{"compound": "GaIn2Se3", "system": "2D sheet", "method": "HSE06@PBE", "theoretical minimum direct band gap [eV]": 2.565}
{"compound": "TiHfSr2O6", "space_group": "Pmm2", "system": "+3% biaxial strain in (001), no Poisson relaxation", "method": "DFT (PBEsol)", "total energy per atom referenced to zero strain [meV atom⁻¹]": 27.26, "average in-plane stress (tensile positive) [GPa]": 10.77}
{"compound": "Al5CoTaTi", "space_group": "P4/mmm", "method": "SevenNet-l3i5 (machine-learned potential)", "lowest ω_opt(Γ) (< 0 if imaginary) [cm-1]": -36.00}
{"compound": "AlGaN2", "space_group": "P3m1", "system": "biaxial ε_∥ = -0.8%, (11-20) plane", "method": "DFT (PBE)", "volume [Å³ per atom]": 11.1}
{"compound": "TaLaO4", "space_group": "I-4m2", "system": "-0.5% [110] uniaxial strain", "method": "HSE06@PBE", "theoretical bandgap [eV]": 4.19}
{"compound": "ZnCd2MgO4", "space_group": "Pm", "method": "DFT (PBEsol)", "directionally averaged hole effective mass (harmonic mean) [m₀]": 0.360, "shear modulus (VRH average) [GPa]": 26.55, "Young's modulus (Voigt–Reuss–Hill average) [GPa]": 73.70, "VRH Poisson's ratio": 0.388, "isotropic aggregate V_P [km s⁻¹]": 5.040}
{"compound": "Cs4NBr", "space_group": "P-43m", "method": "DFT (PBEsol)", "remark": "without LO-TO splitting", "maximum zone-center phonon frequency (no LO-TO splitting) [cm-1]": 224}
{"compound": "L12 Al3Sc", "method": "DFT (LDA)", "DOS within ~0.2 eV of E_F [states/eV per atom]": 0.344, "avg. Fermi velocity v_F [10⁵ m/s]": 6.898}
{"compound": "InMo3S3", "space_group": "P63/m", "method": "PET-OMAD-S (machine-learned potential)", "lowest ω_opt(Γ) (< 0 if imaginary) [cm-1]": 43.17}
{"compound": "SiO2", "space_group": "P6322", "system": "+1.5% biaxial strain in the (11-20) plane, other dimensions held", "method": "non-SCC DFTB (tight binding)", "total energy per atom referenced to zero strain [meV atom⁻¹]": 3.932, "average in-plane stress (tensile positive) [GPa]": 2.816}
{"compound": "YMn3Nb3Ge6", "space_group": "P6mm", "method": "AM05", "DOS within ~0.4 eV of E_F [states/eV per atom]": 0.514, "spin polarization around the Fermi energy [%]": 11.22, "maximum spin magnetic moment on a single atom [μB]": 2.080}
{"compound": "FeB-type TiSi", "system": "-1% [010] uniaxial strain", "method": "PET-OMat-S (machine-learned potential)", "remark": "without LO-TO splitting", "maximum zone-center phonon frequency (no LO-TO splitting) [cm-1]": 447}
{"compound": "Nb5Ta2N7", "space_group": "C2/m", "method": "MACE-MPA-0 (machine-learned potential)", "volume [Å³ per atom]": 11.2}
{"compound": "TiSiC2", "space_group": "P3m1", "method": "DFT (PBEsol)", "remark": "doubtful", "CBM effective mass [m₀]": 0.26}
{"compound": "Ni2CoFe", "space_group": "R-3m", "system": "biaxial ε_∥ = -1%, (0001) plane", "method": "DFT (PBEsol)", "cell parameter a [Å]": 2.433, "cell length c [Å]": 24.40, "volumetric mass density [g/cm3]": 9.246, "average distance from each atom to its closest neighbor [Å]": 2.433, "shortest Ni nearest-neighbour distance [Å]": 2.433, "largest Ni–ligand distance in the first coordination shell [Å]": 2.483}
{"compound": "BiAgSr", "space_group": "P63/mmc", "method": "DFT (PBEsol)", "volume [Å³ per atom]": 29.3, "experiment": "volume = 29.10 Å³/atom (diffraction)"}
{"compound": "AlIn2N2Sb", "space_group": "Imm2", "method": "PBE+D3", "volume [Å³ per atom]": 19.1}
{"compound": "LiAlW2O8", "space_group": "P2", "system": "-0.75% biaxial strain in the (100) plane", "method": "DFT (PBE)", "cell parameter a [Å]": 4.613, "b lattice parameter [Å]": 5.612, "cell length c [Å]": 4.862, "volumetric mass density [g/cm3]": 6.987, "average distance from each atom to its closest neighbor [Å]": 1.871, "shortest O nearest-neighbour distance [Å]": 1.812}
{"compound": "Ge2BiSbTe5", "space_group": "R3m", "method": "r2SCAN+rVV10", "remark": "doubtful: it includes the strain energy of another functional's geometry", "heat of formation [eV/atom]": -0.11}
{"compound": "PbSiGe2", "space_group": "P-4m2", "method": "SevenNet-l3i5 (machine-learned potential)", "remark": "without LO-TO splitting", "maximum zone-center phonon frequency (no LO-TO splitting) [cm-1]": 339}
{"compound": "CdZnSSe", "space_group": "R3m", "method": "PET-MAD-S 1.6 (machine-learned potential)", "remark": "without LO-TO splitting", "maximum zone-center phonon frequency (no LO-TO splitting) [cm-1]": 298}
{"compound": "NiBrI", "space_group": "R3m", "method": "DFT (PBE)", "net magnetization [μB per atom]": 0.00}
{"compound": "NiFeB2", "space_group": "Pmn21", "system": "biaxial ε_∥ = -2.4%, (001) plane", "method": "DFT (PBE)", "theoretical bandgap [eV]": 0.00}
{"compound": "Sn2Ag3Pd3", "space_group": "Pm", "method": "DFT (PBE)", "DOS within ~0.2 eV of E_F [states/eV per atom]": 0.446}
{"compound": "CoTiSi", "space_group": "Pnma", "system": "+3% strain along [010], no Poisson relaxation", "method": "DFT (PBE)", "DOS within ~0.4 eV of E_F [states/eV per atom]": 0.824, "total energy per atom referenced to zero strain [meV atom⁻¹]": 9.053, "stress along the uniaxial loading direction (positive for tension) [GPa]": 8.025}
{"compound": "Fe2Pt3Ni3", "space_group": "P4mm", "system": "+2% uniaxial strain along [001]", "method": "DFT (PBEsol)", "DOS within ~0.2 eV of E_F [states/eV per atom]": 0.846, "spin polarization around the Fermi energy [%]": -56.99, "maximum spin magnetic moment on a single atom [μB]": 3.066}
{"compound": "3R-NbS2", "space_group": "R3m", "method": "DFT (LDA)", "volume [Å³ per atom]": 18.0}
{"compound": "cubic ZrCaO3", "system": "at p = 1.5 GPa", "method": "DFT (r2SCAN)", "remark": "doubtful", "directionally averaged hole effective mass (harmonic mean) [m₀]": 1.279}
{"compound": "Al2MoKF6", "space_group": "Fm-3m", "method": "DFT (LDA)", "maximum spin magnetic moment on a single atom [μB]": 2.347}
{"compound": "Pb2BiLiO6", "space_group": "P4/mmm", "system": "cell parameters taken from LiBiHf2O6", "method": "DFT (PBE)", "remark": "doubtful: the gap is so narrow that the bands may be crossed or inverted", "theoretical minimum direct band gap [eV]": 1.160}
{"compound": "PtNi3GeSi3", "space_group": "Pm", "method": "DFT (PBE)", "shortest Si nearest-neighbour distance [Å]": 2.337, "largest Si–ligand distance in the first coordination shell [Å]": 2.851}
{"compound": "IrMg3", "space_group": "P63/mmc", "system": "biaxial ε_∥ = +4.5%, (0001) plane", "method": "PET-OMat-S (machine-learned potential)", "total energy per atom referenced to zero strain [meV atom⁻¹]": 36.31, "average in-plane stress (tensile positive) [GPa]": 6.549}